Calculated properties

At the r2SCAN+D3(BJ) level, In2Ga2Sb3As (space group #6) shows a volume of 29.9 Å^3/atom.

According to PBEsol, AuCoS2 (space group #13) has a volume of 16.0 Å^3/atom.

According to r²SCAN, Y2NiPdAs2 (space group Pmc21) has a volume of 19.1 Å^3/atom.

At the PBEsol level, In2Se3S2 (space group #8) shows a volume of 25.2 Å^3/atom.

Experiment gives C12H4I4O2S4 (P-1) a volume of 17.76 Å³/atom (300 K, diffraction). At the r2SCAN+rVV10+SOC level, C12H4I4O2S4 (space group #2) shows a volume of 16.6 Å^3/atom.

At the optPBE-vdW level, Zn2SiSe4 (space group #227) shows a volume of 22.2 Å^3/atom.

According to LDA, Zn5HgSe3Te3 (space group #156) (P = 1 GPa) has a volume of 24.9 Å^3/atom.

At the PBEsol level, FePt3Ni12 (space group #123) (P = 4 GPa) shows a volume of 11.2 Å^3/atom.

According to HSE06, ScTa2Al4 (space group #139) has a volume of 17.6 Å^3/atom.

According to r²SCAN, Li6H2ClF3 (space group Cm) has a volume of 9.8 Å^3/atom.

According to r²SCAN, Ta4FeP (space group P4/mcc) (-1.2% biaxial strain in the (001) plane) has a volume of 15.4 Å^3/atom.

At the HSE06 level, Ti5Ta (space group P-62m) (+2.4% uniaxial strain along [0001]) shows a volume of 17.6 Å^3/atom.

According to PET-MAD-S 1.6 (machine-learned potential), MgSn2ZnTe4 (space group #10) has a volume of 28.5 Å^3/atom.

According to r²SCAN, In2Ga5P6Sb (space group #160) (+2.25% equibiaxial strain in (0001)) has a volume of 23.7 Å^3/atom.

According to PBEsol, PdCo3SiGe3 (space group Cm) (-0.8% biaxial strain in the (100) plane) has a volume of 13.2 Å^3/atom.

At the r²SCAN level, MgHg2Zn3Te6 (space group #156) shows a volume of 31.7 Å^3/atom.

According to PBEsol, La2TiN2Te2 (space group I4/mmm) has a volume of 20.4 Å^3/atom.

At the r2SCAN+rVV10 level, PbSiC2 (space group #160) shows a volume of 14.8 Å^3/atom.

According to PBEsol, ScAgCr2O8 (space group #119) (P = 4 GPa) has a volume of 11.8 Å^3/atom.

According to EAM (force field), TaFeNi2 (space group #123) has a volume of 12.0 Å^3/atom.

At the PET-OMat-S (machine-learned potential) level, Ta2Ru (space group #12) (under uniaxial strain of -2.4% in the [100] direction) shows a volume of 16.7 Å^3/atom.

According to LDA, FePd7 (space group #225) (+2.25% equibiaxial strain in (110)) has a volume of 14.3 Å^3/atom.

According to PET-OMat-S (machine-learned potential), FeTa2Ga2 (space group #127) has a volume of 15.4 Å^3/atom.

At the MACE-MPA-0 (machine-learned potential) level, Pd5SnAs2 (space group #71) shows a volume of 17.5 Å^3/atom.